{"formula": "rubidium fluorosilicate", "sg": "Fm-3m, #225", "case": "+0.5% strain applied along the [111] axis", "xc": "DFT-PBEsol", "remark": "without LO-TO splitting", "ω_max(Γ) [cm⁻¹]": 713, "experiment": "unstrained Rb2SiF6 (Fm-3m): highest zone-centre phonon 732 cm⁻¹ (powder, infrared absorption in Nujol mull)"}
{"formula": "Ni2Cu3", "sg": "C2/m", "case": "-2.4% biaxial strain in the (001) plane", "xc": "PET-OMat-S (machine-learned potential)", "strain energy Es [meV/atom]": 10.74, "mean in-plane stress σ∥ (positive = tensile) [GPa]": -6.593}